First-principles data

Formula, Symmetry, System, Method, Remark, Result, measured
Cu2ZnGeTe4, "I-42m, #121", -, r²SCAN, -, lattice constant a 6.025 Å; lattice constant c 11.99 Å; density 5.919 g/cm³; mean distance to the nearest neighbour 2.580 Å; shortest distance from Zn to its first shell of neighbours 2.667 Å; longest distance from Zn to its first shell of neighbours 2.667 Å, "a = 5.999, c = 11.918 Å (powder X-ray diffraction), density = 6.067 g/cm³ (stannite, 300 K, X-ray)"
BaPbF4, R-3m, -, PBE, doubtful, hole mass (harmonic mean over directions) 7.326 m_e, -
BaSrZr2O6, "P4/mmm, #123", (001)-plane biaxial strain: +3.6%, PBEsol, -, theoretical smallest direct gap 3.200 eV, -
Co6ZrNiGe5, "P-6m2, #187", -, PET-OMat-S (machine-learned potential), -, volume 13 Å³ per atom, -
ordered Sn0.5Ge0.5, "Fmmm, #69", (001)-plane biaxial strain: +4.5%, LAK, -, volume 27 Å³ per atom, -
Mo7Rh, "Amm2, #38", -, PBEsol, -, volume 15 Å³ per atom, -
Li6TeO6, R-3, +3.6% biaxial strain in the (0001) plane, LDA, -, electron effective mass 0.71 electron masses, -
TiNbN2, "Pmm2, #25", -, r²SCAN, -, lattice constant a 2.784 Å; lattice constant b 2.922 Å; lattice constant c 5.074 Å; density 6.789 g/cm³; mean distance to the nearest neighbour 2.178 Å; shortest distance from Nb to another atom 2.189 Å, -
MgCd2O3, "Imm2, #44", -, PBEsol, -, formation energy -1.6 eV per atom, -
tungsten monocarbide (WC), "P6_3mc, #186", lattice fixed to that of WN, rev-vdW-DF2, -, mean Fermi velocity 3.833 10⁵ m/s; elastic constant C11 468.7 GPa; elastic constant C12 238.3 GPa; elastic constant C13 243.7 GPa; elastic constant C33 663.9 GPa; elastic constant C44 -11.47 GPa, -
FeCdIn8, "C222, #21", -, PBEsol, -, lattice constant a 6.892 Å; lattice constant b 10.51 Å; lattice constant c 6.660 Å; density 7.485 g/cm³; mean distance to the nearest neighbour 2.701 Å; shortest distance from In to its first shell of neighbours 2.655 Å, -
manganese monotelluride (MnTe), "Cmcm, #63", -, WC, -, density of states within about 0.4 eV of the Fermi level 0.644 states/eV per atom; largest spin moment on one atom 3.733 μB, "MnTe (NiAs type, P63/mmc): ordered moment = 5 μB (for Mn)"